[r2SCAN meta-GGA] tetragonal Al4NP2Bi in P-4m2, #115, cell parameters taken from Al4NP2Sb (remark: without LO-TO splitting): maximum zone-center phonon frequency (no LO-TO splitting) = 497 cm⁻¹
[rVV10] trigonal PtZrS3Te in P3m1, #156, (0001) in-plane biaxial strain of -0.5%: average volume per atom = 23.3 A^3/atom
[PET-OMAD-S (machine-learned potential)] Ru2PtAl3 in Cmmm: frequency of the lowest Γ-point optical mode (negative values denote imaginary frequencies) = 113.9 cm⁻¹
[DFT (PBEsol)] monoclinic ThCdRb2Se4 in P2/m, #10: frequency of the lowest Γ-point optical mode (negative values denote imaginary frequencies) = 36.37 cm⁻¹, mean electronic dielectric constant ε∞ = 6.011, orientationally averaged refractive index in the long-wavelength limit = 2.452
[rev-vdW-DF2] monoclinic PbBaSr2S4 in P2/m, #10 (remark: doubtful): CBM effective mass = 0.38 m₀
[rSCAN] monoclinic aluminum sulfide in C2/m, #12: calculated minimum direct band gap = 2.133 eV [experimental value: Al2S3 (α, P61): band gap 4.1 eV (300 K)]
[r2SCAN meta-GGA] hexagonal tricobalt nitride, uniaxial ε_[0001] = +1.5%, ε⊥ = 0: magnetic moment = 0.94 μB/atom
[PET-OMat-S (machine-learned potential)] CuAgGa2Se2Te2 in P1, on the lattice of CuAgAl2Se2Te2: frequency of the lowest Γ-point optical mode (negative values denote imaginary frequencies) = 38.96 cm⁻¹
[PET-OMAD-S (machine-learned potential)] tetragonal PtRh2V in P4/mmm, #123: ΔEf = -0.46 eV/atom
[DFT (PBEsol)] rhombohedral Sb in R-3m, +3.38% shear strain between [1-100] and [0001]: density of states within about 0.2 eV of the Fermi energy = 0.080 states/eV per atom, elastic strain energy = 4.035 meV/atom, shearing stress (τ) = 1.282 GPa
[r2SCAN meta-GGA] orthorhombic Ni4ZrHfB4 in Cmmm, #65: largest B–ligand distance in the first coordination shell = 1.779 Å
[DFT (PBEsol)] orthorhombic silver sulfide in Cmcm, #63 (remark: without LO-TO splitting): maximum zone-center phonon frequency (no LO-TO splitting) = 294 cm⁻¹
[rev-vdW-DF2] cubic Li2ZrY in Fm-3m, #225: average volume per atom = 21.6 A^3/atom
[MACE-MPA-0 (machine-learned potential)] InGaAlAs3 in C2221: frequency of the lowest Γ-point optical mode (negative values denote imaginary frequencies) = 59.46 cm⁻¹
[r2SCAN meta-GGA] SrMg4S5 in C2/m: CBM effective mass = 0.52 m₀
[MACE-MPA-0 (machine-learned potential)] orthorhombic ZnAu2Ni in Pmmm, #47: isotropic shear modulus μ (Hill approximation) = 29.89 GPa, Hill Young's modulus EH = 83.35 GPa, Poisson's ratio from the Hill-averaged bulk and shear moduli = 0.394, polycrystalline longitudinal elastic wave velocity vl = 3.479 km/s, shear sound speed (polycrystalline) = 1.455 km/s, θD from elastic constants = 197.7 K
[r2SCAN meta-GGA] kesterite CZTSe, (100)-plane biaxial strain: +1%, cell clamped out of plane: elastic strain energy = 1.961 meV/atom, half-trace of the in-plane stress tensor (compression negative) = 1.326 GPa
[SevenNet-l3i5+D3(BJ) (machine-learned potential)] K3RbBeP2 in R3m: ΔEf = -0.39 eV/atom
[r²SCAN+D3(BJ)-ATM] tetragonal ZnPt4Ag3 in I4/mmm, #139: density of states within about 0.2 eV of the Fermi energy = 0.410 states/eV per atom
[DFT (PBEsol)] trigonal Cd3SSeTe in P3m1, #156: isotropic shear modulus μ (Hill approximation) = 14.87 GPa, Hill Young's modulus EH = 40.54 GPa, elastic stiffness constant C11 = 73.45 GPa, elastic stiffness constant C12 = 39.14 GPa, elastic stiffness constant C13 = 34.86 GPa, elastic stiffness constant C33 = 80.64 GPa
[HSE06 hybrid DFT] elpasolite-type AgKCs2F6 (remark: doubtful: a missing or small moment may come from starting with too little spin, or none): density of states within about 0.2 eV of the Fermi energy = 1.038 states/eV per atom
[HSE06 hybrid DFT] monoclinic AlBiPAs in Cc, #9: θD from elastic constants = 232.4 K
[HSE06 hybrid DFT] tetragonal Pt2PdCoN in P4/mmm, #123, cell parameters taken from CoPdNi2N: frequency of the lowest Γ-point optical mode (negative values denote imaginary frequencies) = -57.54 cm⁻¹
[SevenNet-0+D3(BJ) (machine-learned potential)] triclinic Ga3InS2Se4 in P1, #1: average volume per atom = 24.3 A^3/atom
[DFT-LDA] cubic Zr3MgO in Pm-3m, #221: incompressibility = 135 GPa
[r2SCAN meta-GGA] orthorhombic AgPdSc in Fmm2, #42: density ρ = 8.128 g/cc, mean NN distance = 2.812 Å, mean separation ⟨d⟩ between palladium and its 10 closest neighbors = 2.870 Å
[r2SCAN meta-GGA] cadmium telluride, (110) in-plane biaxial strain of -2%: elastic strain energy = 5.681 meV/atom, half-trace of the in-plane stress tensor (compression negative) = -1.290 GPa
[rVV10] Sc2Cl2IBr3 in P1: hole effective mass (harmonic mean over directions) = 1.182 m₀, isotropic shear modulus μ (Hill approximation) = 7.25 GPa, Hill Young's modulus EH = 18.70 GPa, maximum phonon frequency at Γ (simulation cell) = 305.0 cm⁻¹, alloy formation enthalpy from the C2/m parent compounds ScClI2 and ScClBr2 = 3.865 meV/atom, Poisson's ratio from the Hill-averaged bulk and shear moduli = 0.289
[HSE06 hybrid DFT] orthorhombic TaGa2AsO8 in Cmmm, #65, (010) in-plane biaxial strain of -3.6%: calculated Eg = 3.62 eV
[DFT-LDA] 1T-tin diselenide in P-3m1, #164: average volume per atom = 24.7 A^3/atom [experimental value: volume 25.64 Å³/atom (diffraction)]
[r2SCAN meta-GGA] orthorhombic ZnHgSTe in I212121, #24, uniaxial [001] strain of +0.75% (remark: without LO-TO splitting): maximum zone-center phonon frequency (no LO-TO splitting) = 289 cm⁻¹
[HSE06 hybrid DFT] double perovskite La2MgGeO6: ΔEf = -3.01 eV/atom